Crystal  Symmetry  Case  Theory  Remark  Result  experimental value
(011̄5) SrPb₃S₄ surface  R3̄m, rhombohedral  -  r2SCAN+rVV10  -  surface energy γ 0.48 J/m²  -
wolframite-type manganese(II) molybdate  P2/c, monoclinic  -  r2SCANh  -  calculated lowest direct bandgap 2.34 eV; theoretical density 5.28 g/cm^3; E_hull (compound itself excluded from the hull) -89 meV atom⁻¹  MnMoO4 (monoclinic, C2/m): density 4.05 g/cm³ (298 K)
ScHfSb  P4/nmm, tetragonal  -  r2SCAN  -  equilibrium crystal shape (ECS) elongation 1; equilibrium crystal shape (ECS) flatness 1.503; Wulff area ratio A_{hkl}/A_total for the dominant form 36 %; average surface energy of the equilibrium crystal shape 1.14 J/m²; nanoparticle formation energy (size 5 nm) -0.538 eV/atom; equilibrium morphology sphericity 0.89  -
Bi₁₂In₂₀TeSe₄₇  P1, triclinic  -  HSEsol  -  formation energy -0.46 eV/atom  -
VNi₂Ir  I4/mmm, tetragonal  -  r2SCAN  -  shear modulus μ 115 GPa; modulus of elasticity 301 GPa  -
TlNbOI₄  C2, monoclinic  -  HSE06  -  calculated lowest direct bandgap 1.26 eV; calculated band-gap energy (incl. SOC) 0.78 eV  -
(110) Ag₂HgGeTeS₃ surface  Cm, monoclinic  -  r2SCAN  -  surface energy γ 0.27 J/m²  -
(100) Cu₂HgSnTe₂S₂ surface  C2, monoclinic  -  r2SCAN+rVV10  -  surface energy γ 0.41 J/m²  -
BiScS₃  Pnma, orthorhombic  -  HSE06  -  calculated bandgap 2.16 eV  -
Ga4SbAs3  P-43m  -  the study of doping limits (r2SCAN+rVV10, against HSE06's band edges)  -  EC − EF at the n-type doping limit -0.52 eV; p-type doping limit relative to the valence band maximum -0.85 eV; lower of the two doping limits, each measured into the gap from its band edge -0.85 eV  -
(001) SrNi₂As₂ surface  I4/mmm, tetragonal  without spin polarization  r2SCAN+rVV10  -  surface energy γ 1.05 J/m²  -
C₆H₁₀O₂N₂·H₂O  P1̄, triclinic  -  r2SCAN+rVV10  -  K0 14 GPa  -
Nb12GaAl3  Pmmm  -  r2SCAN  -  cell volume per atom 17.3 Å³ per atom  -
D03 TaW₃  -  B interstitial  r2SCAN  -  B binding energy (one added atom) -1.55 eV; change in cell volume induced by one extra boron atom 10.0 Å³; total magnetic moment of the cell with one extra B atom relative to the pristine cell 0.00 Bohr magnetons  -
YbAgS₂  I4₁/amd, tetragonal  -  r2SCAN+rVV10  -  magnetic moment per atom 0.17 Bohr magnetons per atom  -
sulvanite-type copper niobium sulfide  -  -  HSE06  -  cell volume per atom 21.6 Å³ per atom  volume 20.80 Å³/atom (294 K, diffraction)
Zn2Mo3O8  P63mc  Fe on Mo's site  r2SCAN, against HSE06's band edges  -  donor level below the CBM 2.24 eV; acceptor level position above Ev 1.56 eV; min(ET − EV, EC − ET) for the deepest defect level 1.36 eV; defect emission peak energy 0.86 eV; classical capture barrier 0.26 eV  -
(100) V₈N surface  P4₂/mnm, tetragonal  -  r2SCAN  -  surface energy γ 2.93 J/m²  -
(001) ordered inverse spinel dimagnesium titanate surface  -  -  HSE06, as a correction to r2SCAN  -  E_vac − EC (HSE06) 1.89 eV; IP (HSE06) 7.20 eV  -
UHfNb₂C₄  P2/m, monoclinic  -  r2SCAN  -  cell volume per atom 12.4 Å³ per atom  -
PdGe₇Te₁₆  I4̄, tetragonal  -  r2SCAN+rVV10  -  magnetic moment per atom 0.00 Bohr magnetons per atom  -
(100) ZrIn surface  P4/mmm, tetragonal  -  r2SCAN  -  surface energy γ 1.53 J/m²  -
Sr₃MnN₃  P6₃/m, hexagonal  -  r2SCAN  -  cell volume per atom 19.0 Å³ per atom  -
Hf₃Zr₂Ge₃  Cmcm, orthorhombic  -  r2SCAN  -  formation energy -0.80 eV/atom  -
NbMnGe  P-62m  (20-21) surface  r2SCAN  -  surface energy γ 1.94 J/m²  -
TiGe₂O₆  P4₂/mnm, tetragonal  -  HSE06  -  calculated lowest direct bandgap 3.28 eV  -
Sc₃Ru₂ZnC  P4/mmm, tetragonal  -  r2SCAN  -  formation energy -0.46 eV/atom  -
(201) Ba₂Nb₅O₉ surface  P4/mmm, tetragonal  -  r2SCAN  -  surface energy γ 1.47 J/m²  -
Sr₈CaCu₇F₃₂  Immm, orthorhombic  -  r2SCAN+U  the magnetic order is undecided  maximum local moment m_max 0.80 Bohr magnetons; saturation magnetic polarisation Js 0.02 T; min(E_non-FM) − EFM 0.0 meV per magnetic atom  -
Ca13Al14  C2/m  (111) surface  r2SCAN  -  electron work function 2.99 eV  -
B1 hafnium(III) nitride  -  -  r2SCAN  -  E_hull (compound itself excluded from the hull) 37 meV atom⁻¹; N(EF) 0.30 per eV per atom  -
Ca₄AsI₅  C2/m, monoclinic  -  HSE06  -  magnetic moment per atom 0.00 Bohr magnetons per atom  -